1. tetragonal ScGeTe (space group P4/nmm): r²SCAN+rVV10 mass density 6.18 g/cm³, energy relative to competing phases 113 meV per atom, crystal binding energy relative to isolated atoms 4.49 eV per atom, density of states at the Fermi energy 0.47 per eV per atom
2. rhombohedral iron cobalt silicide FeCoSi4 (space group R-3m): r2SCAN α_sol (flat surface) 38 %, T_vis (daylight, 10 nm thick film) 58 %, Q_LSP (−ε′/ε″) at 555 nm 0.14, reflectance R at λ = 555 nm 35 %
3. tetragonal sodium copper fluoride NaCuF4 (space group I4/mcm): r2SCAN cell volume per atom 11.9 A^3/atom
4. GeTe (space group P63mc): r²SCAN+D4 cell volume per atom 29.6 A^3/atom; vs experiment: GeTe (Fm-3m): volume 26.81 Å³/atom (diffraction)